Within a search for hops corrected in HSE06 (with a learned potential, which alone relaxed some or all structures), gamma-lithium iron dioxide is found to have an activation energy for lithium migration by the vacancy mechanism along the most favourable path, calculated with HSE06 of 0.83 eV. As measured, MoTe2 (P63/mmc) has a volume of 24.96 Å³/atom (diffraction). MoTe2 (R32) was studied in r2SCAN+D4, where its average volume per atom equals 27.2 A^3/atom. Within DFT (r2SCAN), Ni7Cu4Al (Pmmm) (remark: the magnetic order is undecided) is found to have a maximum on-site magnetic moment of 0.44 μ_B, a volume magnetization μ0M of 0.21 T, an abs(P(EF)) of 46 % and an energy change from FM to the most stable non-FM ordering of 2 meV per magnetic atom. Ga3GeTe2 (R3m) was studied in r2SCAN+rVV10, where its average volume per atom equals 27.6 A^3/atom. BaSrSiO4 (P2_12_12_1) was studied in DFT (PBEsol), where its bulk modulus equals 86 GPa. NaPtAsS2 (Pca2_1) was studied in rev-vdW-DF2, where its average volume per atom equals 20.7 A^3/atom. Within hybrid DFT (HSE06), BaCaSiO4 (Pnma) is found to have a calculated minimum vertical gap between the valence and conduction bands of 5.54 eV, a calculated electronic band gap Eg with SOC included of 5.49 eV, a mass per unit volume of 3.93 g/cm3 and an energy relative to competing phases of 9 meV atom⁻¹. hexagonal strontium manganese trioxide (P6_3/mmc) was studied in DFT (r2SCAN), where its mass per unit volume equals 5.46 g/cm3, its energy relative to competing phases equals -37 meV atom⁻¹ and its atomization energy per atom equals 5.34 eV/atom. Within DFT (PBEsol), the (105) surface of ThCr2Si2-type SrCo2Si2 (I4/mmm) (no spin) is found to have a surface energy per unit area of 1.47 J/m2. Sc6Ir7Ga16 (Fm-3m) was studied in DFT (r2SCAN), where its bulk modulus equals 145 GPa. Within hybrid DFT (HSE06), Mg2RuBr6 (R-3) is found to have a calculated E_gap of 3.33 eV. K3AgMg4(AsO4)2(PO4)2·4H2O (P1) was studied in DFT (r2SCAN), where its hole polaron level above the VBM equals 2.76 eV and its EST(h⁺) equals 1.35 eV. TlY3O6 (R-3) was studied in DFT (r2SCAN), where its net magnetization equals 0.00 μB/atom. CdGe2O5 (P-1) was studied in DFT (r2SCAN), where its average volume per atom equals 11.2 A^3/atom. Experiment gives La2O3 (A-type hexagonal, P-3m1) a bulk modulus of 113 GPa. La2O3 (Pbcn) was studied in DFT (r2SCAN), where its bulk modulus equals 124 GPa. Within hybrid DFT (HSE06), ZnInAlO4 (Cmcm) is found to have a formation energy of -2.09 eV/atom. Within r2SCAN+rVV10, CaAgSF (Ibam) is found to have a net magnetization of 0.00 μB/atom. Within DFT (r2SCAN), CsBa2La4Al3Ti2Ta2O22 (P2_1/c) is found to have a mass per unit volume of 6.60 g/cm3, an energy relative to competing phases of 29 meV atom⁻¹ and an atomization energy per atom of 6.72 eV/atom. Within DFT (PBEsol), Ir4Ga (I4/mmm) is found to have a formation energy of -0.09 eV/atom. Sr2YCu3O7 (Pmmm) was studied in DFT (r2SCAN), where its net magnetization equals 0.00 μB/atom. Ta41Sb8Se8 (C2) was studied in DFT (r2SCAN), where its formation energy equals -0.24 eV/atom. Within r2SCAN+rVV10, Y4Ge3 (I-43d) is found to have an average volume per atom of 24.5 A^3/atom. Within r2SCAN+rVV10, an In4Sb3Se(213) slab (I-42m) is found to have a surface energy per unit area of 0.42 J/m2. Within DFT (r2SCAN), Sr3Ag5S6 (P31m) is found to have an average volume per atom of 23.5 A^3/atom. ordered In0.25Ga0.75Te (P2_1/c) was studied in r2SCAN+rVV10, where its mass per unit volume equals 5.46 g/cm3 and its atomization energy per atom equals 3.13 eV/atom. Within PET-MAD corrected by r2SCAN+rVV10, by classical dynamics, Ag2Te (disilver telluride) (I4_132) (element: Ag, temperature: 600, vacancies: 0) is found to have a log₁₀ D*_Ag (600 K, perfect crystal, value or upper limit) of -4.72 log₁₀ of cm²/s, a log₁₀ Ag-ion conductivity (or upper bound) of the defect-free crystal at 600 K from MD with a DFT-corrected potential of 0.46 S/cm and an Arrhenius barrier E_act for Ag diffusion in the ideal crystal, by MD with a DFT-corrected force field of 0.13 eV. BeGeN2 (Pbam) was studied in DFT (r2SCAN), where its modulus of rigidity equals 151 GPa and its tensile modulus equals 365 GPa. Within r2SCANh, Zn2Ta2O7 (C2/c) is found to have a formation energy of -2.54 eV/atom. Within DFT (r2SCAN), Ag3Cd2Al3 (P3m1) is found to have a mass per unit volume of 7.37 g/cm3, an atomization energy per atom of 2.67 eV/atom and a DOS(EF) of 0.322 per eV per atom. Ba3Sr4Ge13 (P2_1/m) was studied in DFT (PBEsol), where its average volume per atom equals 26.0 A^3/atom. Within DFT (r2SCAN), Ba3Ga3PaGe2O14 (P321) is found to have a calculated E_gap of 4.04 eV. Ba2Y2(CN2)5 (C2/m) was studied in DFT (r2SCAN), where its formation energy equals -0.90 eV/atom.